crystal  space group  system  theory  remark  result  experiment
WSeTe  P6_3mc  -  rev-vdW-DF2  -  formation energy per atom -0.28 eV atom⁻¹  -
Ga2Al4N3As3  Cm  -1% uniaxial strain along [010]  r2SCAN  -  a 18.70 Å; length of lattice vector b 3.498 Å; lattice constant c 6.195 Å; ρ 4.463 g/cm3; average nearest-neighbor distance 2.060 Å; shortest As–neighbor distance in the first coordination shell 2.306 Å  -
Be2KF5  C2  uniaxially strained by +1% along [001]  r2SCAN  -  volume per atom 12.9 A^3/atom  -
B2Al2NP3  P3m1  +0.5% uniaxial strain along [11-20]  AM05  -  electronic density of states near the Fermi level (within about 0.2 eV) 0.079 states/eV per atom  -
Ruddlesden–Popper Cr3Sr4O10  -  (001) in-plane biaxial strain of -1.6%  CHGNet 0.3.0 (machine-learned potential)  not the ground state  volume per atom 12.4 A^3/atom  -
Ni2YLaGe4  Amm2  -  N12  -  electronic density of states near the Fermi level (within about 0.2 eV) 0.469 states/eV per atom  -
CdInTlGeS4  I222  -  LDA  doubtful: it includes the strain energy of another functional's geometry  formation energy per atom -0.44 eV atom⁻¹  -
Fe2NiB  Pnma  +4.5% shear strain between [001] and [100]  PET-OMat-S (machine-learned potential)  -  E(ε) − E(0) 5.877 meV per atom; stress in shear 4.297 GPa  -
CdI2-type TiTe2  -  uniaxially strained by -0.5% along [11-20]  HISS  -  calculated bandgap 0.00 eV  unstrained TiTe2 (P-3m1): band gap = 0 eV (metallic, no gap)
Al2CoPd6  Fmmm  (001) in-plane biaxial strain of -1%  r2SCAN  doubtful: the cells may be in different spin or electronic states, so their differences needn't come from the stated change  electronic density of states near the Fermi level (within about 0.2 eV) 0.581 states/eV per atom; spin polarization ratio near the Fermi energy -49.37 %; maximum local spin moment 2.111 Bohr magnetons  -
CoMn5  Amm2  -  v2-sregTM  -  calculated bandgap 0.00 eV  -
FeMnSr3O7  Cmcm  -  PBEsol  not the ground state  calculated bandgap 0.00 eV  -
Nb3As2  P4/m  -  optB88-vdW+SOC  -  electronic density of states near the Fermi level (within about 0.4 eV) 0.595 states/eV per atom  -
ScBr2I  C2/m  -  MACE-MPA-0+D3(BJ) (machine-learned potential)  -  frequency of the lowest Γ-point optical mode (negative values denote imaginary frequencies) 34.59 cm⁻¹  -
CuNaBrI  P3m1  -  PBEsol  -  volume per atom 30.1 A^3/atom  -
C8H12O4  P-1  under 2 GPa  HSE06+D3(BJ)  -  frequency of the lowest Γ-point optical mode (negative values denote imaginary frequencies) 91.37 cm⁻¹  -
Ni7W  Fm-3m  uniaxially strained by +2.4% along [111]  r2SCAN  -  electronic density of states near the Fermi level (within about 0.2 eV) 0.769 states/eV per atom; spin polarization ratio near the Fermi energy -39.13 %  -
CuEuAs  P4/nmm  -  BEEF-vdW  doubtful: it includes the strain energy of another functional's geometry  formation energy per atom -0.72 eV atom⁻¹  -
SbPSe4  P-1  -  r2SCAN+D3(BJ)  -  hole effective mass (harmonic mean over directions) 0.939 mₑ  -
SnGeSTe  Pm  -3% uniaxial strain along [010]  TM  doubtful: the gap is so narrow that the bands may be inverted  CBM effective mass 0.30 mₑ  -
Sn2PbS3  P-3m1  -  r2SCAN  -  volume per atom 25.2 A^3/atom  -
Cd4S2SeTe  P-4m2  -  r2SCAN  -  elastic stiffness constant C33 61.89 GPa; elastic stiffness constant C44 21.41 GPa; Poisson's ratio (Voigt–Reuss–Hill average) 0.366; speed of sound (longitudinal, polycrystalline) 3.744 km/s; polycrystalline transverse sound velocity 1.719 km/s; Debye temperature from elastic wave velocities 188.6 K  -
AlIn4P4Sb  R3m  +1% [0001] uniaxial strain, lateral dimensions fixed  HSE06  -  calculated bandgap 0.00 eV  -
TaAlGe  I4mm  -  PET-OMat-S (machine-learned potential)  -  elastic stiffness constant C11 81.82 GPa; elastic stiffness constant C12 184.1 GPa; elastic stiffness constant C13 92.90 GPa; elastic stiffness constant C33 222.5 GPa; elastic stiffness constant C44 107.9 GPa  -